First-principles data

- SrMgPt (Pnma): r2SCAN V/N 24 Å3/atom
- NdNi2As2 (I4/mmm): r2SCAN (remark: 4f moments left out) net spin moment 0.0 μ_B/atom
- Rh$_2$CaSi$_2$ (I4/mmm, No. 139): r²SCAN+rVV10, from the optical spectrum conduction-electron plasma energy 4.63 eV
- ReCeN$_3$ (Pm$\bar{3}$m, No. 221): r2SCAN V/N 12 Å3/atom
- AgLi$_2$Ge (Fm$\bar{3}$m, No. 225): PBE V/N 15 Å3/atom [lab value: AgLi2Ge (R-3m): volume 15.20 Å³/atom (150 K, diffraction)]
- Li2PtP (P63/mmc): r2SCAN computed energy band gap 0.0 eV
- 1T-RhTe2 (P-3m1): r²SCAN+rVV10 flat-surface absorptance averaged over the solar spectrum 41 %, plasmonic quality factor −ε$_1$/ε$_2$ at 633 nm 0.00, reflectance at 633 nm 55 %, visible light transmittance of a film 10 nm thick 22 %, 633 nm reflectivity contrast between light polarizations 10 points, mean imaginary relative permittivity ε″ due to interband transitions in the 800–2500 nm range 21.4
- CuAcPbS$_3$ (Cmcm, No. 63): r2SCAN net spin moment 0.0 μ_B/atom
- Sr$_2$CO$_6$Se (P2$_1$/m, No. 11): PBEsol density 4.27 g/cm³
- AsSeI (P212121): HSE06 computed energy band gap 2.0 eV
- CsCl-type RhHf: r2SCAN ΔE$_f$ -0.9 eV atom⁻¹ [lab value: formation enthalpy -191.6 kJ/mol, or -0.9929 eV/atom (experimental value quoted from Topor and Kleppa)]
- HgAuYb (P$\bar{6}$2m, No. 189): PBEsol, quasi-harmonic to first order orientationally averaged linear TEC α at T = 300 K (GGA-PBEsol) 17.1 ×10⁻⁶ K⁻¹, mean linear CTE (300–1000 K, PBEsol) 17.4 ×10⁻⁶ K⁻¹, Grüneisen γ (PBEsol, 300 K) 1.87, α$_V$ B$_T$ (300 K, PBEsol) 3.56 MPa/K
- Ba$_2$H$_2$ICl (P4mm, No. 99): r²SCAN+rVV10 (remark: without LO-TO splitting) maximum zone-center phonon frequency (no LO-TO splitting) 888 cm^-1
- γ-TiH (P42/mmc): r²SCAN with the coupling to phonons r2SCAN Sommerfeld coefficient 2.45 mJ/(mol K²)
- ZrC$_2$N$_4$ (C2/m, No. 12): r²SCAN, of the electrons alone, at long wavelengths double refraction 1.124, refractive index n 2.258
- CuMnLi$_3$As$_2$ (P6$_3$mc, No. 186): r2SCAN largest site-resolved magnetic moment 4.15 Bohr magnetons, μ_0M_s 0.00 T, energy advantage of parallel spin alignment over the best alternative arrangement -129 meV per magnetic atom
- Tl$_2$Mg (I4/mmm, No. 139): r2SCAN net spin moment 0.0 μ_B/atom
- Pt$_2$CsS$_3$ (R$\bar{3}$m, No. 166), start: r²SCAN: derived from G0W0 from r²SCAN computed absolute deviation of the G₀W₀ quasiparticle gap from 2.3 eV 0.07 eV
- Mg2AlSi3 (P4/mmm), wavelength: 310, thickness: 10: r2SCAN chroma √(a*² + b*²) 7, flat-surface absorptance averaged over the solar spectrum 19 %, light transmittance τ$_v$ for a 10-nm-thick layer 24 %, width of the energy window where the principal components of Re ε differ in sign 0.26 eV
- RuMg$_2$H$_6$ (I4/m, No. 87): r2SCAN ΔE$_f$ -0.4 eV atom⁻¹
- Mg$_2$BaF$_6$ (P4/mmm, No. 123): r2SCAN density 3.84 g/cm³, decomposition energy (negative if stable) 44 meV per atom, E$_{coh}$ 5.11 eV atom⁻¹
- Ru$_2$BaSb$_2$ (I4/mmm, No. 139), wavelength: 633, thickness: 10: PBEsol, for the best-conducting or the mean polarisation (remark: above a zero of ε1 at 1.29 eV that is too damped to count) energy ħω_pl of the lowest plasma resonance (highest-conductivity or mean polarisation) 11.37 eV
- CsCl-type AgLi, compare: structure: PBEsol PBEsol band gap 0.00 eV
- WOSBr6 (C2): HSE06 computed E$_g$ (direct) 1.18 eV
- CrLiSe$_2$ (P$\bar{3}$m1, No. 164): r2SCAN DOS effective mass of electrons m$_{de}$ 1.97 m₀, electron effective mass in the lightest direction 0.67 m₀, heaviest principal electron mass 0.99 m₀, energy of the next band above the CBM at the same k-point, relative to the CBM 0.54 eV, DOS effective mass m$_d$* for holes 3.63 m₀, m$_h$* along the lightest direction 1.10 m₀
- CsNa₂BP₂ (I4/mmm): rev-vdW-DF2 V/N 27 Å3/atom
- YLiCl$_2$ (P6$_3$/mmc, No. 194): HSE06 computed E$_g$ (direct) 1.34 eV
- AuSiAs (R3m, No. 160): r²SCAN+D4 net spin moment 0.0 μ_B/atom
- Ni3P (R3): r2SCAN decomposition energy (negative if stable) 108 meV per atom, electronic density of states at the Fermi level N(E$_F$) 0.57 per eV per atom
- BeZrSi (P$\bar{6}$m2, No. 187): r²SCAN+rVV10 V/N 14 Å3/atom
- BiLi$_2$Se$_2$Br (P$\bar{3}$m1, No. 164): PBEsol, at 300 K with vibrations V(300 K) from PBEsol including phonons 23.34 Å3/atom
- TlBi2 (Cmmm): r2SCAN ΔE$_f$ 0.0 eV atom⁻¹